DFT results

vdW-DF-C09 gives CaMnF₆ [#166] a net magnetic moment of 0.38 μB per atom.

HSEsol predicts that V₂MoAu [#123] has a calculated band gap of 0.00 eV.

revTPSS gives Sc₂GeTe [#160] a volume of 23.0 Å³ per atom.

DFT (r2SCAN) gives Ba₂MnTeO₆ [#225] (remark: not the ground state) a volume of 13.9 Å³ per atom. In the lab, it shows a volume of 13.82 Å³/atom (2 K, diffraction).